[HSEsol] SnGeSi2O8 (space group Cmmm): computed band gap = 4.02 eV
[DFT-PBE] Pd3Ga2Sb2 (space group C2/m): mean atomic volume = 20.3 Å3/atom
[DFT-PBE] PbZnS2 (space group R3m): effective mass of electrons = 0.82 mₑ
[DFT-PBEsol] rutile TiO2 (space group P42/mnm): hole conductivity effective mass (directional harmonic mean) = 2.908 mₑ [experiment: TiO2 (anatase, I41/amd): hole mass 0.8 m_e]
[PET-OMat-S (machine-learned potential)] ZrTiGe2 (space group Pmn21): formation energy per atom = -0.69 eV per atom
[DFT-PBEsol] Ba2ZrTiO6 (space group P4/mmm), -1.5% uniaxial strain parallel to [001]: lattice parameter a = 4.109 angstrom, lattice constant c = 7.998 angstrom, volumetric mass density = 6.268 g cm⁻³, mean nearest-neighbour (NN) spacing = 2.161 angstrom, d_min(O–first shell) = 1.907 angstrom, longest O bond length in the first coordination shell = 2.092 angstrom
[HSE06@PBE] YLuAl2O6 (space group P-3m1), +1.6% (10-10) biaxial strain: computed band gap = 5.17 eV
[DFT-PBE] MoSe2, two-dimensional (2D) nanosheet (remark: without LO-TO splitting): highest phonon wavenumber at q = 0 (without LO–TO splitting) = 342 cm^-1
[DFT-PBE] Ni2MnIn (space group Fm-3m): volumetric mass density = 8.567 g cm⁻³, mean nearest-neighbour (NN) spacing = 2.624 angstrom, lattice parameter a = 6.061 angstrom, ⟨dNN⟩ (In site, 8-fold coordination) = 2.624 angstrom [experiment: a = 6.069 Å (cubic L2_1 austenite, powder, 300 K, XRD)]
[MACE-MPA-0 (machine-learned potential)] TiNbSe2Te2 (space group Pm): polycrystalline shear modulus in the Voigt-Reuss-Hill approximation = 14.90 GPa, E_VRH = 35.59 GPa, isotropic Poisson ratio (VRH) = 0.194, polycrystalline longitudinal sound velocity = 2.642 km/s, shear sound speed (polycrystalline) = 1.627 km/s, Debye temperature (elastic) = 177.7 K
[DFT-PBEsol] GaVC2 (space group P3m1): mean atomic volume = 11.9 Å3/atom
[GW (G0W0@PBE)] HfZrO4 (space group Pmmn), sheared by +6.75% between the [100] and [001] axes: computed minimum direct band gap = 5.896 eV
[DFT-r2SCAN] GaSb-I, under uniaxial strain of +1.6% in the [001] direction, other dimensions fixed: computed minimum direct band gap = 0.227 eV [experiment: unstrained GaSb (F-43m): band gap 0.8 eV (80 K, optical absorption edge)]
[DFT-PBEsol] CdZn2O3 (space group Imm2), +1.5% biaxial strain in the (100) plane: computed band gap = 0.00 eV
[DFT-PBEsol] GaAl3 (space group Cmmm): volumetric mass density = 3.818 g cm⁻³, mean nearest-neighbour (NN) spacing = 2.830 angstrom, lattice parameter a = 5.660 angstrom, b-axis lattice constant = 7.930 angstrom, lattice constant c = 2.920 angstrom, ⟨dNN⟩ (Ga site, 12-fold coordination) = 2.852 angstrom
[DFT-PBE] SnGeSb4Se4Te4, two-dimensional (2D) nanosheet (remark: doubtful: it includes the strain energy of another functional's geometry): formation energy per atom = -0.15 eV per atom
[MACE-MPA-0 (machine-learned potential)] GaYBi2 (space group P3m1): formation energy per atom = -0.08 eV per atom
[DFT-r2SCAN] Al3P2As (space group Cm) (remark: doubtful): effective mass of electrons = 0.32 mₑ
[DFT-r2SCAN] In2Fe4O9 (space group Pbam): total magnetic moment per atom = 0.00 μB/atom
[HSE06@PBE] RbSO2F (space group P21/m), +2% (001) biaxial strain: computed minimum direct band gap = 5.760 eV
[SevenNet-l3i5 (machine-learned potential)] Ta7WCN5 (space group Amm2): bulk modulus = 292 GPa
[GFN1-xTB (tight binding)] AlB3P4 (space group P-43m): bulk modulus = 124 GPa
[GFN1-xTB (tight binding)] SnSi4C5 (space group R3m), under uniaxial strain of +3% in the [11-20] direction, other dimensions fixed (remark: doubtful): effective mass of electrons = 0.66 mₑ
[MACE-MPA-0 (machine-learned potential)] AlGa3Sb3As (space group Cm) (remark: without LO-TO splitting): highest phonon wavenumber at q = 0 (without LO–TO splitting) = 317 cm^-1
[DFT-PBE] Sr2ZrTiO6 (space group Fm-3m): formation energy per atom = -3.21 eV per atom
[LDA (VWN)] FeOCl (space group P2/c): total magnetic moment per atom = 0.00 μB/atom
[rev-vdW-DF2] GeS (space group R3m), -1% (0001) biaxial strain: mean atomic volume = 20.3 Å3/atom [experiment: unstrained GeS (Pnma): volume 20.48 Å³/atom (diffraction)]
[DFT-PBEsol] CrAlB3 (space group Cm), -3% (001) biaxial strain: average in-plane normal stress (+ tensile, − compressive) = -18.14 GPa
[DFT-r2SCAN] Li3In2CoO6 (space group C2/m): formation energy per atom = -1.88 eV per atom
[DFT-PBE] Zn2FeO6, sheet: electronic density of states near the Fermi level (within about 0.2 eV) = 0.535 states/eV per atom, largest atomic spin magnetic moment = 2.293 μ_B
[PET-OMat-S (machine-learned potential)] PbSi2Ge3 (space group P3m1): lowest optical phonon frequency at Γ (imaginary shown as negative) = 36.73 cm^-1
[MACE-MPA-0 (machine-learned potential)] LaPb2TaO6 (space group C2/m), -2.4% (001) biaxial strain: energy relative to the unstrained structure = 8.618 meV atom⁻¹, average in-plane normal stress (+ tensile, − compressive) = -3.756 GPa